When MoTe2 (P63/mmc) is measured, the volume is 24.96 Å³/atom (diffraction). We ran r2SCAN+rVV10 on α-molybdenum ditelluride and found that its volume is 26.3 Å³/atom.
When rhombohedral Ca₆Ta₇N₁₄ (R3̄, no. 148) (wavelength: 555, thickness: 200) is calculated with PBEsol, for the best-conducting or the mean polarisation, the energy of the lowest plasmon for the best-conducting or the mean polarisation is 1.63 eV.
We ran r2SCAN on the (1 1 0) surface plane of orthorhombic Ta₃Ge (Pnma, no. 62) and found that its surface energy is 2.24 J/m2.
When L11 CoPt (compare: mixture) is calculated with RPBE against the same mixture relaxed again, the energy in RPBE above the mixture of its competing phases is 63 meV per atom.
When the (101̄1) surface plane of rhombohedral ordered IrSb₂.₂₅As₀.₇₅ (R3, no. 146) is calculated with r2SCAN+rVV10, the surface energy is 1.34 J/m2.
When tetragonal BaPdF₄ (I4/mcm, no. 140) is calculated with r2SCAN+rVV10, the formation energy is -2.83 eV/atom.
When rhombohedral CaAl₃(NO₂)F₁₂ (R3̄m, no. 166) is calculated with r2SCAN+rVV10, the calculated band gap is 3.63 eV.
We ran r2SCAN on cubic Bi₄Ti₃O₁₂ (bismuth titanate) (I4̄3d, no. 220) and found that its formation energy is -2.26 eV/atom.
We ran r2SCAN on orthorhombic RuIr₂ZnGa₂Ge₂ (Pnn2, no. 34) and found that its net magnetic moment is 0.00 μB/atom.
We ran HSE06 on trigonal K₂BaS₂ (P3̄m1, no. 164) and found that its net magnetic moment is 0.00 μB/atom.
When the (111) surface of HfO2 (Pbcn) is calculated with r2SCAN, the surface energy is 1.46 J/m2.
When monoclinic Ag₄AsPSe₆ (Cm, no. 8) is calculated with TASK, the calculated excess of the least direct gap over the band gap in TASK is 0.00 eV.
When monoclinic SrC₂N₄H₂ (C2/c, no. 15) is calculated with r2SCANh, the formation energy is -0.46 eV/atom.
When CuAl0.5Ga0.5Se2 (alloy) is measured, the band gap is 2.21 eV (single crystal, 10 K, from A exciton series, wavelength-modulated reflectivity). We ran HSE06 on Cu2GaAlSe4 (I-4) and found that its calculated band gap is 1.78 eV.
When triclinic LaNiO₂(O₂) (P1̄, no. 2) is calculated with r2SCAN+U, the largest atomic moment is 0.92 μB, the magnetisation is 0.00 T and the lead of parallel spins over the best other order is -5 meV per magnetic atom.
We ran r2SCAN+U on trigonal KAgV₂Te₂O₁₂ (P3̄, no. 147) and found that its shear modulus is 26 GPa and its Young's modulus is 70 GPa.
When trigonal Ta₄C₃S₂ (P3m1, no. 156) is calculated with r2SCAN, the density is 10.90 g/cm³, the energy above competing phases is 53 meV/atom, the cohesive energy is 7.58 eV/atom and the states at Fermi level is 0.34 per eV per atom.
When Be2Si2As3P (C2) is calculated with HSE06, the calculated least direct gap is 1.67 eV.
When CaHf3N4 (Pm-3m) is calculated with r2SCAN, the contrast of the reflectance between polarisations at 633 nm is 0 points, the mean ε2 of the transitions between bands from 800 to 2500 nm is 1.7, the mean absorption of a small sphere in water from 700 to 1350 nm is 6.6 μm² per μm³ and the mean absorption of a small sphere in water from 400 to 700 nm is 38.1 μm² per μm³.
When NaAg2Tl (Pmma) is calculated with r2SCAN, the formation energy is -0.04 eV/atom.
We ran r2SCAN+rVV10 on Cd3Zn5Br16 (P21/m) and found that its net magnetic moment is 0.00 μB/atom.
When KBaInTe2 (R3m) is calculated with r2SCAN, the shear modulus is 7 GPa and the Young's modulus is 18 GPa.
When monoclinic Ba₃MgTe₂S₃ (P2₁, no. 4) is calculated with r2SCAN+rVV10, the formation energy is -1.80 eV/atom.
When 1T-platinum disulfide is calculated with HSE06, the least vertical distance from the electrons' band to the next, near its edge, in HSE06, up to 5 eV is 0.22 eV and the limited density-of-states mass of the electrons in HSE06 is 1.27 mₑ.
When cubic Ba₃PbSe₄ (Pm3̄m, no. 221) is calculated with HSE06, the calculated band gap is 2.09 eV.
We ran r2SCAN on rhombohedral AuGe₅Te₄ (R3̄m, no. 166) and found that its bulk modulus is 57 GPa.
When Cs3TaTe4 (Pnma) (temperature: 300) is calculated with r2SCAN+rVV10, the lattice thermal conductivity in its best direction at 300 K by the Boltzmann equation in r2SCAN is 0.18 W/(m K), the mean lattice thermal conductivity with one isotope of each element at 300 K by the Boltzmann equation in r2SCAN is 0.17 W/(m K), the share of the heat-carrying phonons' scattering that is by four-phonon collisions at 300 K by the Boltzmann equation in r2SCAN is 25.0 %, the free path beyond which half of the heat is carried at 300 K by the Boltzmann equation in r2SCAN is 2.5 nm, the lattice thermal conductivity along a at 300 K by the Boltzmann equation in r2SCAN is 0.15 W/(m K) and the lattice thermal conductivity along b at 300 K by the Boltzmann equation in r2SCAN is 0.18 W/(m K).
We ran r2SCAN+U on monoclinic Cu₃O₂(BO₃) (P2₁/c, no. 14) and found that its largest atomic moment is 0.67 μB, its magnetisation is 0.00 T and its lead of parallel spins over the best other order is -9 meV per magnetic atom.
We ran Boltzmann equation in PET-MAD, on a structure that the potential relaxed and DFT didn't on hexagonal CsCl (cesium chloride) (P6₃/mmc, no. 194) (temperature: 300) and found that its mean width of the phonons, as a share of their frequency, at 300 K by the Boltzmann equation in a learned potential is 7.80 %.
When Li6Y2Mg11 (R-3m) is calculated with r2SCAN, the bulk modulus is 33 GPa.
When Ca16Zr6TiSn9N32 (C2/m) is calculated with r2SCAN, the shear modulus is 112 GPa and the Young's modulus is 273 GPa.
We ran r2SCAN on NbCoGe (Pnma) and found that its spin polarisation of the current, negative for the minority spin is 0.00 %, its lowest plasma frequency of any direction is 1.31 eV, its highest plasma frequency of any direction is 1.78 eV, its resistivity times mean free path is 45.2 10⁻¹⁶ Ω m², its resistivity times mean free path, along the best axis is 35.5 10⁻¹⁶ Ω m² and its resistivity times mean free path, along the worst axis is 56.7 10⁻¹⁶ Ω m².